DFT results

With DFT (PBEsol), we obtain for the hexagonal In3Ga4Ge2 (10-10) surface in P-62m (18.8 Å film) a vacuum work function of 4.16 eV.
With vdW-DF3-opt1, we obtain for the orthorhombic TaSi2C3 (110) surface in Cmc2_1 (14.7 Å film) (remark: doubtful: it includes the strain energy of another functional's geometry) a surface energy per unit area of 2.55 J/m^2.
With DFT (PBEsol), we obtain for the orthorhombic La5NiTe2 (100) surface in Pbam (8.1 Å film) a vacuum work function of 2.85 eV.
Calculations on BaPdMnGa in Cm with SevenNet-l3i5 (machine-learned potential) yield an average volume per atom of 25.0 Å³ per atom.
With r2SCAN+rVV10, we obtain for neutral Vac_S (site 1 of 3) in hexagonal La3VAlS7 in P6_3 (24-atom cell) (remark: not the ground state) a net μ_spin per cell of 6 Bohr magnetons and a highest spin moment of any atom of 2.437 Bohr magnetons.
With DFT (PBEsol), we obtain for rhombohedral Hf4Ti3C3N4 in R3m a DOS near EF (about ±0.4 eV) of 0.304 states/eV per atom.
With DFT (PBEsol), we obtain for neutral V_S (site 2 of 6) in trigonal Cd4HgZnS6 in P3m1 (36-atom cell, from the pure elements) an energy of formation of 3.06 eV.
With DFT (PBEsol), we obtain for Ge_Pt (next to 3 Pt and 3 Te) in monoclinic Pt2Te3 in C2/m (1 in 12) a ΔE_sub of 1.04 eV.
Calculations on hexagonal NbMoSi in P-62m with DFT (r2SCAN) yield a cell length a of 6.919 angstrom, a c-axis length of 3.336 angstrom, a theoretical density of 7.814 g/cm^3, a mean nearest-neighbor separation of 2.561 angstrom and a minimum nearest-neighbour distance of 2.446 angstrom.
With DFT (PBEsol), we obtain for rhombohedral Y3BiO6 in R-3 a computed largest gap near EF of 2.786 eV and a computed gap between the highest occupied and lowest unoccupied levels of 2.786 eV.
Calculations on Ge_Ga (next to 1 Ga and 3 Se) in trigonal InGa3Se2S2 in P-3m1 (1 in 18) with r2SCAN+rVV10 (remark: doubtful) yield a net μ_spin per cell of 0.250 Bohr magnetons and a highest spin moment of any atom of 0.044 Bohr magnetons.
Calculations on neutral V_Cu in monoclinic Sr2Cu2ZrSe5 in C2/m (30-atom cell) with DFT (r2SCAN) yield a mean outward displacement of first-shell atoms from the defect site of -0.031 angstrom and a max. displacement of host atoms of 0.122 angstrom.
Calculations on As_Te (site 5 of 6) in a sheet of Bi2SbGaTe6 (1 in 12) with DFT (r2SCAN) yield a computed gap between the highest occupied and lowest unoccupied levels of 0.000 eV.
Calculations on rhombohedral RbNdO2 in R-3m with MACE-MPA-0 (machine-learned potential) yield an average volume per atom of 19.5 Å³ per atom. Experiment gives RbNdO2 (R-3m) a volume of 18.70 Å³/atom (diffraction).
Calculations on Sc2InS in R3m with MACE-MPA-0 (machine-learned potential) yield a lowest ω_opt(Γ) (< 0 if imaginary) of 83.05 1/cm.
With MACE-MPA-0 (machine-learned potential), we obtain for the hexagonal Sc3CoGa3Sn2 (10-10) surface in P-62m (12.0 Å film) a surface energy per unit area of 0.87 J/m^2.